Computed values

| Crystal | Space group | observed | Functional | Remark | Result |
|---|---|---|---|---|---|
| otavite (CdCO3) | R-3c | volume = 11.39 Å³/atom (diffraction) | SCAN | - | V/N 11.4 Å³/atom |
| Nb$_2$AlC MAX phase | - | a = 3.1, c = 13.8 Å (MAX phase) | BLYP | - | a-axis lattice constant 3.168 Å; unit-cell parameter c 13.982 Å |
| Fe2 Mg1 O4 | Imma, orthorhombic | Fe2 Mg1 O4 (spinel, Fd-3m): bulk modulus = 170.5 GPa (300 K, powder XRD equation of state) | PBEsol, Reuss's bound at 300 K, on the crystal relaxed again in that | - | bulk elastic modulus 159 GPa |
| Ca3Fe2Si3O12 | Ia-3d | bulk modulus = 159 GPa (andradite (garnet), single crystal, single-crystal X-ray diffraction) | r²SCAN+rVV10 | - | bulk elastic modulus 159 GPa |
| spinel FeCr2S4 | Fd-3m | volume = 17.85 Å³/atom (diffraction) | vdW-DF3-opt2 | - | V/N 16.8 Å³/atom |
| cubic perovskite KMnF3 | Pm-3m | a = 4.191 Å (cubic perovskite, 298 K) | PBE+D3 | - | a-axis lattice constant 4.225 Å |
| orthorhombic CsPbBr$_3$ | - | - | r²SCANh | - | computed energy gap 2.87 eV |
| rock-salt NaF | Fm-3m | bulk modulus = 46.7 GPa (villiaumite, piston-cylinder compression) | r²SCAN | - | bulk elastic modulus 56 GPa |
| pyrite-type NiS2 | Pa-3 | - | revPBE | in its own antiferromagnetic order | magnetic moment per atom 0.00 Bohr magnetons per atom |
| Bi4 O12 Si3 | I$\bar{4}$3d, cubic | - | B3LYP | - | optical dielectric constant 3.63 |
| tetragonal BaWO$_4$ | - | formation enthalpy = -407.7 kcal/mol (298 K) | optB88-vdW | - | formation enthalpy -2.92 eV atom⁻¹ |
| Bi4 Ce3 Pd3 | I$\bar{4}$3d, cubic | - | r²SCAN+D3 | - | formation enthalpy -0.89 eV atom⁻¹ |
| CrC6O6 | Pnma | a = 11.769, b = 11.092, c = 6.332 Å (diffraction, on the paper's own axes) | r²SCANh | - | a-axis lattice constant 11.631 Å; b lattice parameter 11.028 Å; unit-cell parameter c 6.288 Å |
| Pd | - | longitudinal speed of sound = 4.68 km/s (polycrystal), transverse speed of sound = 1932 m/s (polycrystal, 293 K), Debye temperature = 270 K (resistivity, high-temperature value, from about a third of theta to theta) | GGA-PBEsol | - | longitudinal sound velocity 4.75 km s⁻¹; transverse sound velocity v$_t$ 2.07 km s⁻¹; T$_{Debye}$ 283 K |
| AlB2-type TiB$_2$ | P6/mmm, hexagonal | a = 3.03, c = 3.229 Å (hexagonal) | B3LYP | - | a-axis lattice constant 3.021 Å; unit-cell parameter c 3.255 Å |
| cubic Gd$_2$O$_3$ | - | a = 10.812 Å (C-rare earth (bixbyite), not the stable form) | PBE+D3 | - | a-axis lattice constant 10.780 Å |
| paraelectric SbSI | - | a = 8.533, b = 4.104, c = 10.142 Å (powder, 300 K, synchrotron XRD, on the paper's own axes) | r²SCAN0 | - | a-axis lattice constant 8.856 Å; b lattice parameter 4.090 Å; unit-cell parameter c 10.452 Å |
| L21 Co$_2$FeSi | - | a = 5.64 Å (298 K) | GGA-PBE | - | a-axis lattice constant 5.626 Å |
| orthorhombic I | Cmce, orthorhombic | a = 7.258, b = 4.783, c = 9.824 Å (293 K, selected crystallographic value, on the paper's own axes) | RPBE | it relaxed far from the starting structure | a-axis lattice constant 10.990 Å; b lattice parameter 5.023 Å; unit-cell parameter c 9.945 Å |
| scheelite SrWO4 | I41/a | formation enthalpy = -393 kcal/mol, or -2.84 eV/atom (298 K) | r²SCANh | - | formation enthalpy -2.87 eV atom⁻¹ |
| LiTi$_2$O$_4$ spinel | - | - | revPBE | - | magnetic moment per atom 0.00 Bohr magnetons per atom |
| CaF2 | Fm-3m | zone-centre TO phonon = 257 cm⁻¹ (fluorite, F1u mode, infrared) | BEEF-vdW | - | long-wavelength transverse optical (TO) phonon frequency 215 cm⁻¹ |
| AgBiP2Se6 | R-3 | - | B3LYP | it relaxed far from the starting structure | formation enthalpy -0.23 eV atom⁻¹ |
| ilmenite FeTiO$_3$ | - | formation enthalpy = -1231.3 kJ/mol, or -2.5523 eV/atom (ilmenite, 298 K) | r²SCAN | - | formation enthalpy -2.53 eV atom⁻¹ |
| B2 O10 Pb4 S1 | P2$_1$/c, monoclinic | volume = 14.55 Å³/atom (294 K, diffraction) | SCAN | - | V/N 14.6 Å³/atom |
| La1 Rh1 | Cmcm, orthorhombic | - | PET-MAD (a learned potential that was trained on r²SCAN), at its own relaxed structure and not DFT's | - | V/N 22.9 Å³/atom |
| rocksalt ZrN | Fm$\bar{3}$m, cubic | shear modulus = 157 GPa (cubic rocksalt), Young's modulus = 500 GPa (cubic), Poisson's ratio = 0.26, C11 = 471 GPa (rock salt), C12 = 88 GPa (rock salt) | r²SCAN+D4 | - | isotropic shear modulus 160 GPa; E$_{iso}$ 399 GPa; Poisson's ratio (polycrystalline average) 0.251; elastic tensor component C$_{11}$ 566 GPa; elastic tensor component C$_{12}$ 118 GPa; elastic tensor component C$_{13}$ 118 GPa |
| Nb4 O15 Sr5 | P$\bar{3}$c1, trigonal | optical gap = 4.04 eV (at an unstated temperature, from the onset of diffuse reflectance, on a powder) | revPBE | - | computed lowest direct bandgap 2.98 eV |
| Bi2Mo2O9 | P21/c | optical gap = 2.7 eV (direct transition assumed, diffuse reflectance Tauc plot) | HSEsol | - | computed lowest direct bandgap 3.83 eV |
| cotunnite-type CaH$_2$ | Pnma, orthorhombic | - | r²SCANh | - | computed energy gap 4.15 eV |
| L12 NbRh$_3$ | - | a = 3.865 Å (L1_2) | HSE06+D3 | - | a-axis lattice constant 3.799 Å |
| Cr1 F2 | P2$_1$/c, monoclinic | ordered moment = 3.6 μB (monoclinic distorted rutile, for Cr, neutron powder diffraction) | rev-vdW-DF2 | - | m$_{spin}$(Cr) 3.00 Bohr magnetons |